Computed values

L21 AlCo2Ta by BEEF-vdW → density of states within about 0.4 eV of the Fermi level 0.420 states/eV per atom, spin polarisation near the Fermi level 16.23 %, largest spin moment on one atom 1.026 μB; vs experiment: ordered moment 0.75 μB (for Co)
Pb12Mg3Te2S10Se3 (P1), widely separated impurity pair by TM (remark: doubtful: it includes the strain energy of another functional's geometry) → interaction energy of the pair (negative for attraction) -0.065 eV
GaIr4Y4 (C2/m), neutral Ga_Ir (10-fold site), cell size N_atoms = 27 by r2SCAN meta-GGA → mean outward shift of the defect site's first shell of neighbours 0.028 Å, largest shift of a host atom 0.126 Å
MoNbS2Se2 (Cm) by HSEsol → density of states within about 0.2 eV of the Fermi level 0.344 states/eV per atom
hcp Ni, Au_Ni, substitution level 1/36 by r²SCAN+rVV10 (remark: doubtful) → net spin moment of the cell 23.42 μB
Zn8NbZr2Hf (Cm) by r²SCAN+SOC → density of states within about 0.4 eV of the Fermi level 0.861 states/eV per atom
Ti3Ta3Si4 (C2), neutral Ti-on-Ta antisite (6-fold site), 30-atom cell, from the pure elements by HSE06 hybrid DFT (remark: doubtful: it includes the strain energy of another functional's geometry) → formation energy -0.20 eV
(110) In2PBi surface (I-42d), film thickness 8.9 Å by r2SCAN meta-GGA → electron affinity 3.86 eV
(100) BiCuS2 surface (Fdd2), film thickness 7.6 Å by DFT (PBEsol) → electron affinity 3.39 eV
(100) Ni7Pd3 surface (C2/m), film thickness 19.1 Å by r2SCAN meta-GGA → magnetic moment 0.68 μB per atom
Pt8Au (I4/mmm), neutral O interstitial, 27-atom cell, Pt-rich by r2SCAN meta-GGA → formation energy 2.12 eV
Ca3TlN (Pm-3m), neutral Ca vacancy, 40-atom cell by HSE03 → density of states within about 0.4 eV of the Fermi level 0.561 states/eV per atom
CuNb2, slab model of the (101) surface, thickness of about 8 Å, with substitution of the outermost Cu by Ni by HSE06 hybrid DFT → density of states within about 0.2 eV of the Fermi level 0.777 states/eV per atom
MoScCa2O6 (C2/m) by DFT-LDA → density of states within about 0.4 eV of the Fermi level 0.405 states/eV per atom, largest spin moment on one atom 0.000 μB
Al3MnV12 (Pmmm), neutral Vac_V (site 2 of 5), cell size N_atoms = 32 by HSE06 hybrid DFT → density of states within about 0.4 eV of the Fermi level 0.748 states/eV per atom
Cu2InAlTe4 (I-42m), (100) surface, 15.2 Å film by HISS → computed smallest direct gap 1.597 eV
Ag3TaSe2Te2 (Cmm2), neutral Se-on-Ag antisite (site 1 of 2), 32-atom cell by DFT (PBEsol) → mean outward shift of the defect site's first shell of neighbours 0.179 Å, largest shift of a host atom 1.304 Å
Pb2LiNaS3 (Cm) by HSE06 hybrid DFT → mean distance from Na to its 4 nearest neighbours 2.696 Å, mean distance from Li to its 4 nearest neighbours 2.551 Å
Nb3Ru4Cu (I4/mmm), (100) surface, 6.6 Å film by DFT (PBEsol) → surface energy 2.65 J/m²
SnPb3S2Se2 (Cmmm), neutral V_Se, cell size N_atoms = 32 by HSE06 hybrid DFT → computed gap between filled and empty levels 0.049 eV
SnPbO3 (I4/mcm) by rSCAN → computed band gap 2.30 eV; vs experiment: SnPbO3 (Fd-3m): band gap 2.8 eV (powder, UV-vis diffuse reflectance)
(100) CuY2Se surface (Cmcm), film thickness 7.7 Å by vdW-DF3-opt1 → computed band gap 0.00 eV
La6SbBiAs4 (C2) by DFT (PBEsol) → formation energy -1.39 eV per atom
(100) CuPd2Fe surface (I4/mmm), film thickness 3.9 Å by TASK → magnetic moment 1.03 μB per atom
(110) Ru2BaO8 surface (C2/m), film thickness 14.1 Å by DFT-LDA → density of states within about 0.2 eV of the Fermi level 0.860 states/eV per atom, spin polarisation near the Fermi level 49.93 %, largest spin moment on one atom 0.496 μB
CuYSrS3 (Cmcm), neutral V_Y, 36-atom simulation cell, with respect to the elemental phases by DFT (PBEsol) → formation energy 7.84 eV
ZnKP (P63/mmc), As_P, substitution level 1/8 by r²SCAN+rVV10 → substitution energy 0.01 eV
(110) AuMoTi2 surface (P4/mmm), film thickness 9.1 Å by r2SCAN meta-GGA → density of states within about 0.2 eV of the Fermi level 0.760 states/eV per atom
α-Ta2C (P-3m1), Cu_Ta, substitution level 1/18 by DFT (PBEsol) → substitution energy 3.26 eV
Ba2Pt6GaGe (R-3m), neutral Ge-on-Pt antisite, 30-atom cell by DFT (PBEsol) → density of states within about 0.4 eV of the Fermi level 0.397 states/eV per atom
UAl2 (Fd-3m), Lu substituting for U, 1 in 8 by DFT-LDA (remark: doubtful: it includes the strain energy of another functional's geometry) → substitution energy -1.16 eV
Pd14NbSc (P4/mmm) by HSE06 hybrid DFT → density of states within about 0.4 eV of the Fermi level 0.585 states/eV per atom